At the PBEsol+DMFT level, Sc5Fe4Ga in P4/mmm shows a maximum long-time d-shell magnetic moment in the paramagnetic phase of 1.350 Bohr magnetons, a largest instantaneous d-shell magnetic moment of 2.114 Bohr magnetons and a quasiparticle mass enhancement factor m*/m$_{b}$ of 2.281. According to TASK, KLaRu2O6 in C2/m has a max. atomic spin moment m$_{s}$ of 1.364 Bohr magnetons. According to MACE-MPA-0 (machine-learned potential), triclinic Ba$_{4}$Hg$_{2}$AsP$_{3}$ in No. 1 (Cm ordering, 31% unlike pairs) has a volume of 32.2 Å3/atom. According to DFT (r2SCAN), tetragonal Ca$_{3}$PBrCl$_{2}$ in No. 123 has a ΔE$_{f}$ of -2.24 eV/atom. At the DFT (r2SCAN) level, monoclinic ZrPt$_{2}$Se$_{6}$ in No. 12 (remark: doubtful: it includes the strain energy of another functional's geometry) shows a ΔE$_{f}$ of -0.78 eV/atom. According to GLLB-SC, monoclinic BaGe$_{3}$Te$_{4}$ in No. 6 (+1.5% biaxial strain parallel to (100), zero out-of-plane strain) has a directional harmonic mean hole mass ⟨1/m$_{h}$*⟩⁻¹ of 0.609 mₑ. At the DFT (r2SCAN) level, tetragonal TaCu$_{5}$Al$_{4}$ in No. 123 shows a DOS within ~0.2 eV of E$_{F}$ of 0.212 states/eV per atom. At the BEEF-vdW level, monoclinic WV$_{2}$SnS$_{8}$ in No. 10 (remark: doubtful: it relaxed to a cell whose proportions differ from the given one's by over 8%) shows a volume of 21.1 Å3/atom. According to rev-vdW-DF2, Sc2SSeTe in Pm, #6 has a volume of 24.6 Å3/atom. At the r2SCAN+rVV10 level, triclinic W$_{2}$Se$_{3}$I$_{2}$Br$_{2}$ in No. 1 shows a volume of 30.3 Å3/atom. At the rev-vdW-DF2 level, trigonal Sn$_{2}$Re$_{2}$Se$_{5}$Te$_{3}$ in No. 156 shows a theoretical energy gap of 0.00 eV. At the DFT-PBEsol level, tetragonal CuNb$_{2}$Sb$_{3}$ in No. 115 shows a ΔE$_{f}$ of -0.23 eV/atom. According to DFT-PBEsol, monoclinic CsVAs$_{2}$O$_{7}$ in No. 5 has a ΔE$_{f}$ of -1.61 eV/atom. According to SOGGA, orthorhombic Zr$_{2}$AgAuZn$_{4}$ in No. 38 has a ΔE$_{f}$ of -0.31 eV/atom. According to PET-OMat-S (machine-learned potential), monoclinic Ir$_{4}$Co$_{4}$Si$_{3}$Ge in No. 6 has a lowest optical-branch frequency at the BZ center (negative for an imaginary mode) of 79.92 1/cm. At the MS0 level, CsRbBr2Cl4 in R-3m (remark: doubtful) shows a directional harmonic mean hole mass ⟨1/m$_{h}$*⟩⁻¹ of 2.629 mₑ. According to PET-OMat-S (machine-learned potential), tetragonal CaScTl$_{6}$ in No. 123 has a ΔE$_{f}$ of -0.18 eV/atom. According to DFT (LDA), tetragonal Y$_{2}$Pb in No. 129 has a volume of 27.8 Å3/atom. At the OFR2 level, tetragonal SrCuSF in No. 129 shows a theoretical energy gap of 1.81 eV. In experiments on SrCuSF (P4/nmm), the band gap is 3.1 eV. According to MACE-MPA-0 (machine-learned potential), monoclinic calcium sulfite (CaSO$_{3}$) in No. 14 has a lowest optical-branch frequency at the BZ center (negative for an imaginary mode) of 108.2 1/cm. At the r2SCAN+D3(BJ) level, monoclinic bromine (Br) in No. 12 (remark: doubtful) shows an electron effective mass of 0.45 mₑ. At the DFT (r2SCAN) level, rhombohedral LaTlS$_{2}$ in No. 166 shows a D$_{calc}$ of 5.761 g/cm³, a ⟨d$_{NN}$⟩ of 3.001 Å, an a of 4.275 Å, a unit-cell edge length c of 22.25 Å and a ⟨d$_{NN}$⟩ (S site, 6-fold coordination) of 3.098 Å. According to PET-OMat-S (machine-learned potential), trigonal Fe$_{9}$Al$_{2}$Ge in No. 164 has a volume of 12.2 Å3/atom. At the hybrid DFT (HSE06) level, NbNi2Cu3Al2 in P3m1 shows a theoretical energy gap of 0.00 eV. According to hybrid DFT (HSE06), indium monotelluride-I (-1.6% (100) biaxial strain) has a volume of 32.4 Å3/atom. When unstrained InTe (Fm-3m) is measured, the volume is 29.22 Å³/atom (diffraction). At the DFT-PBEsol level, Cd2Nb2O7 in C2/m shows a volume of 15.3 Å3/atom. In experiments on Cd2Nb2O7 (Fd-3m), the volume is 12.67 Å³/atom (diffraction). According to hybrid DFT (HSE06), TiTa2NiSi4 in Pmm2 (at 1.5 GPa) has a DOS within ~0.2 eV of E$_{F}$ of 0.450 states/eV per atom. At the DFT-PBEsol level, ZnSn2O5 in C2/c (on the lattice of ZnGe2O5) shows a theoretical E$_{g}$^dir of 1.513 eV. According to hybrid DFT (HSE06), orthorhombic lead tetroxide (Pb$_{3}$O$_{4}$) in No. 55 (at p = 9 GPa) has a theoretical energy gap of 1.68 eV. Experimentally, Pb3O4 (P42/mbc) at ambient pressure has a band gap of 2.1 eV (powder, optical). According to DFT-PBEsol, SrYGa8 in C2/m has a ΔE$_{f}$ of -0.42 eV/atom. At the HISS level, cubic palladium dibromide (PdBr$_{2}$) in No. 205 shows a volume of 22.2 Å3/atom. In experiments on PdBr2 (C2/c), the volume is 27.39 Å³/atom (diffraction). At the PET-MAD-S 1.6 (machine-learned potential) level, tetragonal indium bismuthide (InBi) in No. 129 (+2.4% (110) biaxial strain) (remark: doubtful: it relaxed to a cell whose proportions differ from the given one's by over 8%) shows a volume of 32.6 Å3/atom. Experiment gives unstrained InBi (P4/nmm) a volume of 29.88 Å³/atom (diffraction).